Simulation summary

We ran r2SCAN meta-GGA on Mn3Nb6O11 (No. 164) and found that its shear modulus is 76 GPa and its Young's modulus is 201 GPa.
We ran r2SCAN meta-GGA on spinel Cu2GeO4 (No. 141) and found that its formation energy is -1.2 eV/atom.
When Ca2FePdO6 (No. 14) is calculated with r2SCAN meta-GGA, the formation energy is -1.9 eV/atom.
We ran r2SCAN meta-GGA on MoCrAl2B2 (No. 38) and found that its magnetic moment is 0.0 μB/atom.
We ran r2SCAN meta-GGA on Li2Nd3In4 (No. 38) and found that its shear modulus is 28 GPa and its Young's modulus is 71 GPa.
When CeNiSb (No. 216) is calculated with r2SCAN meta-GGA, the formation energy is -0.9 eV/atom.
We ran r2SCAN meta-GGA on the (01-1) surface of La3CoCu (P-1) (no spin) and found that its surface energy is 0.8 J/m2.
When ZrTa3C4 (I4/mmm) is calculated with r2SCAN meta-GGA, the density is 12.30 g/cm³, the energy above competing phases is 17 meV/atom, the cohesive energy is 8.28 eV/atom and the states at Fermi level is 0.29 per eV per atom.
We ran HSE06 hybrid DFT on LiFe2I6 (No. 15) and found that its theoretical least direct gap is 2.03 eV.
When TbAgGa2 (No. 62) is calculated with r2SCAN meta-GGA (remark: 4f moments left out), the magnetic moment is 0.0 μB/atom.
When SrZr(PO4)2 (No. 2) is calculated with r2SCAN meta-GGA, the theoretical band gap is 4.9 eV.
When the (121) surface of BaIn2 (No. 74) is calculated with r2SCAN meta-GGA, the surface energy is 0.6 J/m2.
When Fe3CoGa (No. 166) is calculated with r2SCAN+rVV10, the largest atomic moment is 2.92 μB, the magnetisation is 1.83 T, the size of the spin polarisation at Fermi level is 43 % and the lead of parallel spins over the best other order is 89 meV per magnetic atom.
We ran r2SCAN meta-GGA on the (112) surface of Fe5Ga2Si (No. 139) and found that its surface energy is 1.7 J/m2.
When Mn2GaC MAX phase (P63/mmc) is calculated with r2SCAN meta-GGA, the largest atomic moment is 2.38 μB, the magnetisation is 0.00 T, the size of the spin polarisation at Fermi level is 0.00 % and the lead of parallel spins over the best other order is -21 meV per magnetic atom. In experiments on Mn2GaC (P63/mmc), the ordered moment is 1.51 μB (film, 150 nm, for Mn, 300 K, neutron diffraction).
We ran r2SCAN meta-GGA on the (0001) surface of Ti3NbC2 (No. 166) and found that its surface energy is 2.0 J/m2.
When Rb3MnO3 (No. 14) is calculated with the RPA on the spins' coupling (on r2SCAN+U's orbitals), the lead of parallel spins by the RPA is -38 meV per magnetic atom.
We ran r2SCAN meta-GGA on Ir4CuGa3 (No. 139) and found that its shear modulus is 102 GPa and its Young's modulus is 269 GPa.
We ran diffusion Monte Carlo on cohesion (with LDA's fixed nodes) on Sr3Sc2O6 (No. 139) and found that its cohesive energy by diffusion Monte Carlo is 6.04 eV per atom.
We ran HSE06 hybrid DFT on Y2HfO5 (No. 63) and found that its theoretical least direct gap is 5.94 eV.
When Ba2AlSbS5 (No. 62) is calculated with r2SCAN+rVV10, the volume is 27 Å³/atom.
We ran diffusion Monte Carlo on cohesion (with LDA's fixed nodes) on Mg7Al22O40 (No. 8) and found that its cohesive energy by diffusion Monte Carlo is 6.13 eV per atom.
We ran r2SCAN+U on CoMnV4O12 (C2/m) and found that its formation energy is -2.2 eV/atom.
When Ba2CuTeO6 (No. 139) is calculated with r2SCANh, the volume is 14 Å³/atom. In experiments on Ba2CuTeO6 (I4/m), the volume is 13.50 Å³/atom (diffraction).
We ran r2SCAN meta-GGA on the (100) surface of In4GeS4 (No. 205) and found that its surface energy is 0.6 J/m2.
We ran r2SCAN meta-GGA on ZnBe3Se4 (P-43m) and found that its volume is 19 Å³/atom.
We ran HSE06 hybrid DFT on ZrPtSn (F-43m) and found that its theoretical least direct gap is 2.15 eV and its theoretical band gap with spin-orbit coupling is 1.18 eV.
We ran HSE06 hybrid DFT on Zn2SeS (No. 115) and found that its formation energy is -0.9 eV/atom.
When wurtzite GaP is calculated with r2SCAN+rVV10, the bulk modulus is 90 GPa. Measurements on GaP (F-43m) find a bulk modulus of 88.7 GPa.
When Ir2InB2 (No. 139) is calculated with r2SCAN meta-GGA, the volume is 13 Å³/atom.
When inverse perovskite Ti3InC is calculated with r2SCAN meta-GGA, the shear modulus is 98 GPa and the Young's modulus is 244 GPa.
We ran r2SCAN meta-GGA on Ca10(PO4)6Se (No. 147) and found that its magnetic moment is 0.0 μB/atom.